[SevenNet-l3i5 (machine-learned potential)] trigonal AlGa3N2As2 (P3m1), at 4 GPa: volume = 16 Å³ per atom
[EAM (force field)] L12-ordered Au3Cu: volume = 16 Å³ per atom [measured: volume 17.07 Å³/atom (diffraction)]
[DFT-LDA] monoclinic Rb2HfCl2I4 (C2/m): volume = 33 Å³ per atom
[r²SCAN] tetragonal NaCd2AlSe4 (I-4), at 2 GPa: volume = 27 Å³ per atom
[GGA-PBEsol] orthorhombic ZnSiAs2 (Pna2_1): volume = 21 Å³ per atom
[r²SCAN] tetragonal Al4AsS3 (I4/mmm), +3.6% uniaxial strain along [001]: volume = 18 Å³ per atom
[Tersoff (force field)] Ge2Si (P-3m1), -1.5% biaxial strain in the (0001) plane: volume = 21 Å³ per atom
[SOGGA11] rhombohedral InAl4N2P3 (R3m): volume = 17 Å³ per atom
[BLYP+D3(BJ)] BeCd3S4 (P-43m), +0.5% biaxial strain in the (001) plane: volume = 22 Å³ per atom
[PET-OMat-S (machine-learned potential)] cubic Ge2SiN4 (Fd-3m): volume = 10 Å³ per atom
[DFT-LDA] monoclinic Ca2AlIn3O8 (Pm): volume = 13 Å³ per atom
[MACE-MPA-0 (machine-learned potential)] ZrFe4Au (F-43m), -0.5% biaxial strain in the (001) plane: volume = 14 Å³ per atom
[GGA-PBEsol] orthorhombic ScAlN2 (Pmmn), +1.5% uniaxial strain along [100]: volume = 10 Å³ per atom
[GGA-PBEsol] rhombohedral La2Se3 (R-3c): volume = 32 Å³ per atom
[HSE] Sc4PAs3 (Cmmm), +3% uniaxial strain along [010]: volume = 20 Å³ per atom
[r²SCAN] BaCu2TiS3Se (P1): volume = 23 Å³ per atom
[r²SCAN] cubic LaAl (Pm-3m): volume = 28 Å³ per atom
[DFT-LDA] TaNbGe2Si2 (Amm2): volume = 15 Å³ per atom
[MACE-MPA-0 (machine-learned potential)] orthorhombic Co6Zn3SiGe2 (Cmmm): volume = 12 Å³ per atom
[r²SCAN] tetragonal Nb2Pt3 (I4/mmm): volume = 17 Å³ per atom
[r²SCAN] tetragonal ScNb2Mn3 (P4/mmm) (remark: doubtful: the run may have ended in a false, metastable or unconverged electronic or spin state): volume = 15 Å³ per atom
[HSE] monoclinic SnSi2Ge2 (Cm): volume = 24 Å³ per atom
[PET-MAD-S 1.6 (machine-learned potential)] tetragonal MoRu3Cu2 (P4/mmm): volume = 13 Å³ per atom
[AM05] tetragonal LaMg6Al2 (P4/mmm): volume = 23 Å³ per atom
[PET-OMat-S (machine-learned potential)] hexagonal SrHSCl (P6_3mc): volume = 29 Å³ per atom
[GGA-PBEsol] rhombohedral SrMgSe2 (R-3m), +1.5% biaxial strain in the (0001) plane: volume = 25 Å³ per atom
[r2SCAN+D3(BJ)] cubic KNaCaSn (F-43m): volume = 30 Å³ per atom
[PET-OMAD-S (machine-learned potential)] monoclinic MgPb4S4Se (C2/m): volume = 25 Å³ per atom
[DFT-LDA] CuAu-ordered GaAlN2 (P-4m2), at 4 GPa: volume = 10 Å³ per atom
[r²SCAN] trigonal BaRu2O6 (P-31m): volume = 15 Å³ per atom
[PET-MAD-S 1.6+D3(BJ) (machine-learned potential)] cotunnite HfO2 (Pnma): volume = 10 Å³ per atom [measured: HfO2 (P21/c): volume 11.53 Å³/atom (diffraction)]
[HSE] monoclinic Sc2InYN4 (P2/m): volume = 12 Å³ per atom